Simulation summary

* orthorhombic titanium ruthenium silicide (TiRuSi) (space group Pnma, #62): BEEF-vdW volume 14.6 Å^3/atom; vs experiment: TiRuSi (Ima2): volume 14.16 Å³/atom (diffraction)
* orthorhombic AlSbO4 (space group Cmcm, #63): HSE06 volume 11.6 Å^3/atom
* triclinic iridium palladium germanide (IrPd2Ge4) (space group P-1, #2), +1% uniaxial strain parallel to [001]: r2SCAN volume 16.7 Å^3/atom
* tetragonal Hf2Zr6ON (space group P4/mmm, #123), ordered P4/mmm structure with 67% unlike-atom pairs: SevenNet-l3i5 (machine-learned potential) volume 19.2 Å^3/atom